compound & symmetry & system & measured & method & remark & result \\
\hline
ordered In$_{0.25}$Ga$_{0.5}$Al$_{0.25}$P & No. 39 & - & - & DFT (PBE) & - & ρ 3.804 g cm⁻³; average nearest-neighbor distance 2.407 Å; cell parameter a 7.948 Å; lattice parameter b 7.949 Å; lattice constant c 11.20 Å; average distance between Ga and its 4 nearest neighbours 2.392 Å \\
Cd2HgS2Se & Cm & - & - & DFT (LDA) & - & average volume per atom 25.1 Å^3/atom \\
ordered In$_{0.2}$Al$_{0.8}$P$_{0.6}$As$_{0.4}$ (11$\bar{2}$0) & No. 160 & t$_{film}$ = 6.0 Å & - & LAK & doubtful: it includes the strain energy of another functional's geometry & surface formation energy 0.94 J/m2 \\
Al2CS & R3m & - & - & PET-OMAD-S (machine-learned potential) & - & bulk elastic modulus 98 GPa \\
δ-TiH$_2$ (111) & No. 225 & t$_{film}$ = 12.8 Å & - & DFT (r2SCAN) & - & vacuum work function 4.08 eV \\
Mn$_2$Fe$_2$Pt$_5$Ni$_7$ & No. 3 & - & - & DFT (r2SCAN) & - & computed E$_g$ 0.00 eV \\
ordered Mg$_{0.25}$Zn$_{0.5}$Hg$_{0.25}$Te & No. 121 & - & - & SevenNet-l3i5 (machine-learned potential) & - & bulk elastic modulus 39 GPa \\
ordered Ga$_{0.5}$Al$_{0.5}$As$_{0.5}$Sb$_{0.5}$ & No. 6 & - & - & DFT (PBEsol) & - & cell parameter a 7.228 Å; lattice parameter b 4.184 Å; lattice constant c 13.85 Å \\
ordered CdS$_{0.5}$Te$_{0.5}$ & No. 160 & - & - & DFT (PBE) & - & cell parameter a 4.434 Å; lattice constant c 21.81 Å; ρ 5.157 g cm⁻³; average nearest-neighbor distance 2.645 Å; smallest interatomic separation 2.560 Å \\
half-Heusler ScAuSn & F-43m & (110) surface, 6.8 Å film & - & vdW-DF-C09 & - & vacuum work function 4.16 eV \\
NbWMo$_2$S$_8$ & No. 25 & - & - & GFN1-xTB (tight binding) & - & average volume per atom 17.1 Å^3/atom \\
zinc blende ZnS (110) & - & t$_{film}$ = 7.7 Å & electron affinity 3.8 eV ((110) face, photoemission ionisation energy minus band gap) & DFT (PBE) & - & conduction band minimum below the vacuum level 3.67 eV \\
CsCl-type CoAl (110) & - & t$_{film}$ = 5.9 Å & bulk CoAl (Pm-3m): band gap 0 eV (metallic, no gap) & DFT (r2SCAN) & - & computed E$_g$ 0.00 eV \\
ordered Sn$_{0.5}$Si$_{0.5}$SSe & No. 5 & Cl$_{\mathrm{Se}}$, 25% Cl-doped & - & DFT (PBEsol) & - & total magnetic moment per cell 0.990 Bohr magnetons; largest atomic spin magnetic moment 0.145 Bohr magnetons \\
Hf$_4$Al$_2$CN & No. 164 & neutral C$_{\mathrm{N}}$, 32-atom supercell & - & DFT (PBE) & - & mean radial displacement of the defect's first coordination shell (positive outward) 0.002 Å; maximum host-atom displacement 0.015 Å \\
NaInTe$_2$ (101) & No. 140 & t$_{film}$ = 10.8 Å & - & PBEsol+D3(BJ) & - & conduction band minimum below the vacuum level 3.91 eV \\
ordered Hf$_{0.5}$Zr$_{0.5}$ (10$\bar{1}$0) & No. 166 & t$_{film}$ = 4.6 Å & - & DFT (PBE) & - & surface formation energy 1.64 J/m2 \\
Ba3AlAs3 & Cmce & neutral As-on-Al antisite, 28-atom cell, from the pure elements & - & MACE-MPA-0 (machine-learned potential) & - & E$_{form}$ 1.55 eV \\
CaB6 & Pm-3m & (110) surface, 8.8 Å film & - & DFT (r2SCAN) & - & surface formation energy 3.14 J/m2 \\
Si$_2$CGe & No. 31 & P$_{\mathrm{C}}$, 25% P-doped & - & DFT (r2SCAN) & - & density of states within about 0.4 eV of the Fermi energy 0.100 states/eV per atom \\
RbLuOS & No. 160 & - & - & DFT (PBE) & - & formation energy from the elements -2.14 eV atom⁻¹ \\
FeBiI (100) & No. 31 & t$_{film}$ = 3.7 Å & - & DFT (PBE) & - & vacuum work function 4.20 eV \\
ordered Ge$_{0.1}$Si$_{0.9}$ & No. 160 & - & - & PBEsol0 & - & computed largest E$_g$ near the Fermi energy 1.699 eV; computed energy separation between the highest filled and lowest empty states 1.699 eV \\
ordered Sn$_{0.5}$Ge$_{0.5}$ (001) & No. 51 & 6.3 Å thick hydrogen-passivated film & - & rVV10 & - & conduction band minimum below the vacuum level 4.72 eV \\
B2 HfCo & Pm-3m & - & - & DFT (PBEsol) & doubtful & magnetization M 0.37 Bohr magnetons per atom \\
ordered Mg$_{0.5}$Zn$_{0.5}$Te (11$\bar{2}$0) & No. 160 & t$_{film}$ = 11.0 Å & - & DFT (PBEsol) & - & average nearest-neighbor distance 2.645 Å; film thickness measured between the outermost atomic centers 9.466 Å; smallest interatomic separation 2.577 Å \\
ordered Cd$_{0.25}$Zn$_{0.75}$O & No. 38 & - & - & MACE-MPA-0 (machine-learned potential) & - & formation energy from the elements -1.42 eV atom⁻¹ \\
IrCuAl2 & P63mc & - & - & DFT (PBEsol) & - & lowest optical-branch frequency at the BZ center (negative for an imaginary mode) 59.21 cm^-1 \\
NiS$_2$ (001) & No. 62 & t$_{film}$ = 8.3 Å & - & DFT (PBE) & - & surface formation energy 0.33 J/m2 \\
In$_3$Sb$_3$Se$_2$STe$_6$ & - & 2D sheet & - & DFT (PBEsol) & doubtful & ionization potential 5.55 eV \\
ilmenite-type MnNiO3 & R-3 & Mg substituting for Mn, 25% Mg & - & DFT (PBE) & not the ground state & cell parameter a 4.972 Å; lattice constant c 13.49 Å; mean distance between the dopant and its 6 nearest neighbours 2.068 Å; per-atom volume change ΔV/V$_0$ -0.750 % \\
Na$_3$YCl$_6$ (11$\bar{2}$0) & No. 148 & t$_{film}$ = 14.1 Å & - & DFT (r2SCAN) & - & conduction band minimum below the vacuum level 2.20 eV \\